formula & symmetry & system & functional & remark & result & experimental value \\
\hline
Hf6GaPb & Pm-3 & - & revPBE & - & DOS within ~0.2 eV of EF 1.039 states/eV per atom & - \\
MnFePt6 & P4/mmm & - & WC & - & DOS within ~0.2 eV of EF 0.827 states/eV per atom; spin polarization near EF 4.41 %; largest single-site spin moment (m_max) 3.737 μ_B & - \\
RuNiGe4 & R-3m & - & DFT (LDA) & - & DOS within ~0.2 eV of EF 0.496 states/eV per atom & - \\
TaWN2 & P3m1 & +4.5% biaxial strain in the (0001) plane, other dimensions held & DFT-PBE & - & DOS within ~0.2 eV of EF 0.736 states/eV per atom; mean Fermi speed 2.823 10⁵ m/s; strain energy 69.58 meV per atom; mean biaxial stress (tension positive) 18.00 GPa & - \\
Zr2Zn & I4/mmm & - & DFT-r2SCAN & - & DOS within ~0.2 eV of EF 0.951 states/eV per atom; mean Fermi speed 3.453 10⁵ m/s & - \\
fcc Ti & - & - & DFT-PBEsol & - & DOS within ~0.2 eV of EF 1.650 states/eV per atom; mean Fermi speed 3.559 10⁵ m/s; GH 37.45 GPa; Young's modulus E in the Hill approximation 101.3 GPa; elastic tensor component C11 140.0 GPa; elastic tensor component C12 102.4 GPa & Ti (P63/mmc): shear modulus 43.8 GPa (293 K, isotropic aggregate), Young's modulus 110 GPa (annealed) \\
PtNi3SiGe3 & Pm & -3.6% isotropic strain within the (001) plane & DFT-PBE & - & DOS within ~0.2 eV of EF 0.378 states/eV per atom & - \\
NbRuCoNi & Pmmm & - & DFT-r2SCAN & - & DOS within ~0.2 eV of EF 0.559 states/eV per atom; mean Fermi speed 4.253 10⁵ m/s; spin polarization near EF -51.29 %; largest single-site spin moment (m_max) 1.454 μ_B & - \\
NiCuAl2 & P4/mmm & +3.6% isotropic strain within the (001) plane & DFT-PBEsol & - & DOS within ~0.2 eV of EF 0.258 states/eV per atom; mean Fermi speed 8.907 10⁵ m/s; strain energy 12.81 meV per atom & - \\
SbFeO3 & R3c & spins ferromagnetic & DFT (LDA) & - & DOS within ~0.2 eV of EF 0.788 states/eV per atom; spin polarization near EF -59.26 %; largest single-site spin moment (m_max) 1.975 μ_B & - \\
body-centered cubic Ta & - & - & DFT-PBE & - & DOS within ~0.2 eV of EF 1.352 states/eV per atom; mean Fermi speed 5.867 10⁵ m/s; direction-averaged ωp 8.725 eV; direction-averaged ρλ 4.285 10⁻¹⁶ Ω m² & plasma energy 7.2 eV (295 K, Drude fit) \\
Ta2AsP & Imm2 & -2% isotropic strain within the (001) plane & PBE+SOC & - & DOS within ~0.2 eV of EF 0.118 states/eV per atom & - \\
Ag2InSn & P3m1 & +1% biaxial strain in the (0001) plane & DFT-r2SCAN & doubtful & DOS within ~0.2 eV of EF 0.320 states/eV per atom & - \\
NbO2 & I41/amd & - & DFT (LDA) & - & DOS within ~0.2 eV of EF 0.255 states/eV per atom & - \\
Mo3N2 & R3m & - & r²SCAN+rVV10 & - & DOS within ~0.2 eV of EF 0.539 states/eV per atom & - \\
TiTaGe2Si2 & F222 & -1.5% uniaxial strain along [100] & DFT-r2SCAN & - & DOS within ~0.2 eV of EF 0.263 states/eV per atom; strain energy 3.508 meV per atom; axial stress under uniaxial loading (tensile positive) -4.937 GPa & - \\
VAl & P-6m2 & +4.5% isotropic strain within the (0001) plane & revPBE & - & DOS within ~0.2 eV of EF 0.795 states/eV per atom; mean Fermi speed 3.364 10⁵ m/s; strain energy 52.31 meV per atom; mean biaxial stress (tension positive) 11.11 GPa & - \\
MoTa2 & P-3m1 & cell parameters taken from NbTa2 & DFT-PBEsol & - & DOS within ~0.2 eV of EF 1.005 states/eV per atom & - \\
Ti3InN4 & Pm-3m & - & DFT-PBEsol & - & DOS within ~0.2 eV of EF 0.461 states/eV per atom & - \\
Cu2MgSiO4 & P-3m1 & - & DFT-PBEsol & doubtful & DOS within ~0.2 eV of EF 0.328 states/eV per atom & - \\
Ge2InGaTe5 & P3m1 & -2% isotropic strain within the (0001) plane & rev-vdW-DF2 & doubtful: the k-mesh, or the interpolation on it, may be too coarse & DOS within ~0.2 eV of EF 0.416 states/eV per atom & - \\
CoAg & P-6m2 & -3% biaxial strain in the (11-20) plane & DFT-PBE & - & DOS within ~0.2 eV of EF 1.088 states/eV per atom; mean Fermi speed 3.041 10⁵ m/s; spin polarization near EF -73.02 %; largest single-site spin moment (m_max) 1.766 μ_B & - \\
TaN & P63mc & - & DFT-PBEsol & - & DOS within ~0.2 eV of EF 0.226 states/eV per atom; mean Fermi speed 3.135 10⁵ m/s; GH 70.80 GPa; Young's modulus E in the Hill approximation 195.0 GPa; elastic tensor component C11 330.5 GPa; elastic tensor component C12 187.2 GPa & TaN (ε, P-62m): Young's modulus 575.65 GPa (293 K) \\
TaVC2 & P63mc & - & DFT (LDA) & - & DOS within ~0.2 eV of EF 0.584 states/eV per atom & - \\